Calculated properties

crystal & space group & case & method & remark & result & experimental value \\
\hline
GeIn2O7Si & Cm & (001) biaxial strain, ε = -1% & HSE06@PBE & - & calculated VBM–CBM gap 4.30 eV & - \\
WHfS2Se2 & P-6m2 & on the lattice of WMoS2Se2 & PBE+D3(BJ) & - & electronic density of states near the Fermi level (within about 0.2 eV) 0.341 states/eV per atom & - \\
tetragonal BiOBr & P4/nmm & - & GW (G0W0 from PBE) & - & calculated VBM–CBM gap 3.18 eV & band gap = 2.83 eV (powder, diffuse reflectance) \\
Ge2O6TiZr & P4mm & - & SevenNet-l3i5 (machine-learned potential) & - & formation energy -2.19 eV per atom & - \\
In4PAs2Sb & Cm & - & PET-MAD-S 1.6+D3(BJ) (machine-learned potential) & without LO-TO splitting & maximum zone-center phonon frequency (no LO-TO splitting) 306 cm⁻¹ & - \\
BGaN3Sc & Amm2 & cell parameters taken from GaAlBN3 & rVV10 & - & average nearest-neighbor distance ⟨d_NN⟩ 1.625 Å; mean distance between the scandium site and the 3 closest atoms 1.905 Å & - \\
tungsten telluride & - & freestanding sheet, +1.5% equibiaxial in-plane strain & PBE+SOC & - & electron affinity χ 3.87 eV & - \\
HfHg2 & Fd-3m & - & DFT (LDA) & - & electronic density of states near the Fermi level (within about 0.2 eV) 1.114 states/eV per atom & - \\
Sc2InGaS6 & R3 & - & DFT (PBEsol) & - & C13 61.27 GPa; C33 119.0 GPa; C44 27.19 GPa; Poisson's ratio (Hill) 0.352; longitudinal wave speed c_L in a polycrystal 5.678 km s⁻¹; transverse acoustic velocity v_T in polycrystalline form 2.714 km s⁻¹ & - \\
Al6Se5S & - & sheet, +0.5% biaxial strain in its plane & DFT (LDA) & - & electron affinity χ 3.99 eV & - \\
orthorhombic thallous iodide & - & - & DFT (LDA) & - & atomic volume 35.6 Å³ per atom & volume = 38.86 Å³/atom (diffraction) \\
Au2CaSi2 & I4/mmm & - & SCAN & - & electronic density of states near the Fermi level (within about 0.2 eV) 0.278 states/eV per atom & - \\
CsCl-type cesium auride & - & +2% strain applied along the [110] axis & DFT (PBE) & - & wavenumber of the lowest-lying optical phonon at the Brillouin zone centre (negative if imaginary) 42.48 cm⁻¹; average ε_∞ 4.914 & - \\
CrGe2K3O7 & C2/c & - & PBE+U & - & unit cell dimension a 8.706 Å; cell parameter along the b axis 18.05 Å; length of lattice vector c 7.398 Å; conventional unit cell angle β 126.0 ° & - \\
GeN4Ni2Zr & Cm & cell parameters taken from Pb2ZrGeN4 & DFT (PBEsol) & - & electronic density of states near the Fermi level (within about 0.2 eV) 0.584 states/eV per atom; degree of spin polarisation around E_F 2.28 %; largest local magnetic moment (spin contribution) 0.707 Bohr magnetons & - \\
CN2Nb3Ta & I4mm & pressurized to 6 GPa & AM05 & - & electronic density of states near the Fermi level (within about 0.2 eV) 0.443 states/eV per atom & - \\
Na5Ni9O16 & P2/m & - & PBE+U & - & total magnetic moment per atom 0.17 μB per atom & - \\
In7AlN8 & Cm & - & GFN1-xTB (tight binding) & - & atomic volume 16.7 Å³ per atom & - \\
S3SeSnTa & P3m1 & - & DFT (LDA) & - & electronic density of states near the Fermi level (within about 0.2 eV) 0.361 states/eV per atom & - \\
potassium tellurite & P-3 & (0001) biaxial strain, ε = -1.5% & HSE06@PBE & - & calculated E_g (direct) 4.965 eV & - \\
Be2CuH6 & C222 & - & DFT (PBEsol) & - & atomic volume 7.7 Å³ per atom & - \\
ordered Mg0.5Cd0.5 & P3m1 & (0001) biaxial strain, ε = +4.5% & CHGNet 0.3.0 (machine-learned potential) & - & atomic volume 23.3 Å³ per atom & unstrained Mg0.5Cd0.5 (Pmma): volume = 21.31 Å³/atom (diffraction) \\
WMoSeTe2S & P3m1 & +1% biaxial strain in the (0001) plane & DFT (r2SCAN) & doubtful: it includes the strain energy of another functional's geometry & strain energy E_s -0.695 meV/atom & - \\
rutile TiO2 & P42/mnm & -0.8% uniaxial strain along [001] & r2SCANh & - & calculated E_g (direct) 3.041 eV & unstrained TiO2 (rutile, P42/mnm): smallest direct gap = 3.2 eV \\
α-cadmium(II) sulfate & - & uniaxial ε_[001] = -4.5%, ε_⊥ = 0 & GLLB-SC & - & calculated E_g (direct) 6.043 eV & - \\
C2MoV & P4/mmm & cell parameters taken from VNbC2 & DFT (PBE) & - & bulk modulus K 258 GPa & - \\
Co3MoRu3Ti & P4mm & - & rSCAN & - & electronic density of states near the Fermi level (within about 0.2 eV) 1.095 states/eV per atom & - \\
CSi7 & P-43m & - & DFT (PBEsol) & - & electronic density of states near the Fermi level (within about 0.2 eV) 0.067 states/eV per atom; G_H 70.05 GPa; Young's modulus (Voigt–Reuss–Hill average) 173.4 GPa; C11 180.7 GPa; C12 74.90 GPa; C44 84.52 GPa & - \\
Al2N7Sc5 & R-3m & +1% strain applied along the [0001] axis & DFT (PBE) & - & electron effective mass 0.30 m_e & - \\
AlN4Sc2Y & C2/m & (100) biaxial strain, ε = +1% & DFT (PBE) & - & strain energy E_s 2.841 meV/atom; average in-plane stress (tensile positive) 3.983 GPa & - \\
barium triselenide & P-42_1m & (001) biaxial strain, ε = +2.25% & DFT (r2SCAN) & - & wavenumber of the lowest-lying optical phonon at the Brillouin zone centre (negative if imaginary) 53.06 cm⁻¹ & - \\
NbWMoSi6 & I4mm & - & DFT (r2SCAN) & - & atomic volume 13.8 Å³ per atom & - \\